VRb₂F₄ in #139, Ba_Rb, 1 out of 8 by r²SCAN => unit-cell edge length a 4.191 angstrom, c lattice constant 14.07 angstrom, ⟨d⟩ from the doped site to its 9 NNs 2.779 angstrom, ΔV_atom/V_atom 3.326 %
Ag2TiF6 in P-31m by r²SCAN => unit-cell edge length a 5.490 angstrom, c lattice constant 4.969 angstrom
AuSbS2 in P-1, Hf substituting for Sb, 1 in 8 by PBEsol => unit-cell edge length a 4.100 angstrom, lattice parameter b 9.015 angstrom, c lattice constant 11.16 angstrom, ⟨d⟩ from the doped site to its 3 NNs 2.511 angstrom, ΔV_atom/V_atom -5.656 %
Mn₂YSi₂ in #139 by PBEsol => unit-cell edge length a 3.843 angstrom, c lattice constant 10.24 angstrom; vs experiment: a = 3.939, c = 10.501 Å (80 K, neutron powder diffraction)
ordered V₃W₀.₅Mo₀.₅ in #38 by r²SCAN => unit-cell edge length a 4.301 angstrom, lattice parameter b 6.055 angstrom, c lattice constant 8.502 angstrom
AgCsCl₃ in #139, Ba_Cs, 1 out of 6 by r²SCAN => unit-cell edge length a 7.277 angstrom, c lattice constant 10.30 angstrom, ΔV_atom/V_atom -1.702 %
mercuric oxide (HgO) in #15, Cu_Hg, 1 out of 18 by r2SCAN+D3(BJ) => unit-cell edge length a 6.287 angstrom, lattice parameter b 3.489 angstrom, c lattice constant 6.513 angstrom, ⟨d⟩ from the doped site to its 2 NNs 1.903 angstrom, ΔV_atom/V_atom -3.085 %
Ni₃Fr₂S₄ in #69 by r²SCAN => unit-cell edge length a 5.938 angstrom, lattice parameter b 10.11 angstrom, c lattice constant 15.46 angstrom, ρ_calc 5.372 g cm⁻³, mean distance to the closest neighbouring atom 2.500 angstrom, closest atom–atom distance 2.204 angstrom
lithium cobalt oxide (LiCoO₂) in #194 by PBEsol => unit-cell edge length a 2.808 angstrom, c lattice constant 9.516 angstrom, ρ_calc 5.003 g cm⁻³, mean distance to the closest neighbouring atom 1.961 angstrom, mean bond length at the Co site for 6-fold coordination 1.907 angstrom; vs experiment: LiCoO2 (α-NaFeO2 type, R-3m): density 5.06 g/cm³ (theoretical density of the crystal)
TlFrCl₃ in #148, In_Tl (site 1 of 2), 1 out of 6 by PBEsol => unit-cell edge length a 7.898 angstrom, c lattice constant 18.68 angstrom, ⟨d⟩ from the doped site to its 6 NNs 2.527 angstrom, ΔV_atom/V_atom -0.325 %
ZnPt₂MgSr in #119 by r²SCAN => unit-cell edge length a 4.199 angstrom, c lattice constant 11.62 angstrom, ρ_calc 9.203 g cm⁻³, mean distance to the closest neighbouring atom 2.751 angstrom, closest atom–atom distance 2.626 angstrom
Zr2Ta4C5Si in Pm, Mn substituting for Ta (6-fold site), 1 in 8 by r²SCAN => unit-cell edge length a 5.634 angstrom, lattice parameter b 3.200 angstrom, c lattice constant 8.656 angstrom, ⟨d⟩ from the doped site to its 6 NNs 2.356 angstrom, ΔV_atom/V_atom 0.111 %
Co₅La₂B₄ in #69, Rh_Co (site 2 of 3), 1 out of 15 by r²SCAN => unit-cell edge length a 5.189 angstrom, lattice parameter b 9.625 angstrom, c lattice constant 10.67 angstrom, ⟨d⟩ from the doped site to its 4 NNs 2.128 angstrom, ΔV_atom/V_atom 1.231 %
ordered CdS₀.₂₅Se₀.₆₂₅Te₀.₁₂₅ in #8, N_S (site 2 of 2), 1 out of 4 by r²SCAN => unit-cell edge length a 29.18 angstrom, lattice parameter b 4.211 angstrom, c lattice constant 7.492 angstrom, ⟨d⟩ from the doped site to its 4 NNs 2.183 angstrom, ΔV_atom/V_atom -3.112 %
Ga₂Ti₆As in #189, Li_Ga, dopant: Li, 16.7% by r²SCAN => unit-cell edge length a 7.058 angstrom, c lattice constant 3.418 angstrom, ⟨d⟩ from the doped site to its 9 NNs 2.750 angstrom, ΔV_atom/V_atom 0.077 %
wolframite-type indium vanadate by r²SCAN => unit-cell edge length a 4.738 angstrom, lattice parameter b 5.631 angstrom, c lattice constant 4.942 angstrom, conventional unit cell angle β 92.15 degrees
Ti4C2SSe in P-6m2, F substituting for S, 1 in 4 by r²SCAN => unit-cell edge length a 3.226 angstrom, c lattice constant 11.40 angstrom, ⟨d⟩ from the doped site to its 6 NNs 2.540 angstrom, ΔV_atom/V_atom -0.712 %
BiAuRb₂ in #63 by HSE06 => unit-cell edge length a 11.25 angstrom, lattice parameter b 8.086 angstrom, c lattice constant 7.120 angstrom
güggenite (Cu₂MgO₃), Bi_Cu, dopant: Bi, 12.5% by r²SCAN => unit-cell edge length a 4.033 angstrom, lattice parameter b 9.811 angstrom, c lattice constant 3.256 angstrom, ⟨d⟩ from the doped site to its 4 NNs 2.325 angstrom, ΔV_atom/V_atom 7.154 %
ScBa₂N₄ in #139 by r²SCAN => unit-cell edge length a 4.273 angstrom, c lattice constant 13.77 angstrom, ρ_calc 4.960 g cm⁻³, mean distance to the closest neighbouring atom 2.323 angstrom, mean bond length at the Sc site for 6-fold coordination 2.133 angstrom
ZrSr₂GeO₆ in #225, Sn_Ge, 1 out of 4 by r²SCAN => unit-cell edge length a 8.001 angstrom, ⟨d⟩ from the doped site to its 6 NNs 1.995 angstrom, ΔV_atom/V_atom 2.916 %
Ta2Mn3Ge in R-3m, Mo substituting for Ta, 1 in 8 by r²SCAN => unit-cell edge length a 4.887 angstrom, c lattice constant 11.99 angstrom, ⟨d⟩ from the doped site to its 16 NNs 2.889 angstrom, ΔV_atom/V_atom -0.966 %
Cu₃Mg₂P in #194, Cd_Mg, 1 out of 12 by r²SCAN => unit-cell edge length a 4.992 angstrom, c lattice constant 7.730 angstrom, ⟨d⟩ from the doped site to its 16 NNs 2.927 angstrom, ΔV_atom/V_atom 0.536 %
ordered CuGa₀.₅Al₀.₅Se₂ in #121, Bi_Se, 1 out of 16 by r²SCAN => unit-cell edge length a 5.565 angstrom, c lattice constant 11.43 angstrom, ⟨d⟩ from the doped site to its 4 NNs 2.630 angstrom, ΔV_atom/V_atom 2.033 %
AlZn₇Sr₂ in #21, Ca_Sr, 1 out of 6 by PBEsol => unit-cell edge length a 5.998 angstrom, lattice parameter b 6.030 angstrom, c lattice constant 10.72 angstrom, ⟨d⟩ from the doped site to its 16 NNs 3.317 angstrom, ΔV_atom/V_atom -1.160 %
LaAg2Al2 in I4/mmm, In substituting for Ag, 25% In by r²SCAN => unit-cell edge length a 4.477 angstrom, c lattice constant 10.97 angstrom, ⟨d⟩ from the doped site to its 4 NNs 2.757 angstrom, ΔV_atom/V_atom 2.205 %
FeHf₆Ge₂ in #157 by r²SCAN => unit-cell edge length a 7.519 angstrom, c lattice constant 3.464 angstrom
SnNi₄Sr₂As₃ in #115, Ga_Sn, 1 out of 4 by r²SCAN => unit-cell edge length a 4.223 angstrom, c lattice constant 9.930 angstrom, ⟨d⟩ from the doped site to its 4 NNs 2.423 angstrom, ΔV_atom/V_atom -1.219 %
Sc₄P₃Te in #194, N_P (site 1 of 2), 1 out of 18 by r²SCAN => unit-cell edge length a 3.820 angstrom, c lattice constant 25.22 angstrom, ⟨d⟩ from the doped site to its 6 NNs 2.428 angstrom, ΔV_atom/V_atom -1.696 %
NiNb₃ in #223, Cu_Ni, 1 out of 8 by r²SCAN => unit-cell edge length a 5.074 angstrom, ⟨d⟩ from the doped site to its 12 NNs 2.845 angstrom, ΔV_atom/V_atom 0.240 %
2H-molybdenum disulfide, Ir_Mo, 1 out of 8 by rVV10 => unit-cell edge length a 3.221 angstrom, c lattice constant 12.39 angstrom, ⟨d⟩ from the doped site to its 6 NNs 2.477 angstrom, ΔV_atom/V_atom 0.627 %
AuRbTe in #194 by r²SCAN => unit-cell edge length a 4.734 angstrom, c lattice constant 10.47 angstrom; vs experiment: a = 4.681, c = 10.375 Å (diffraction)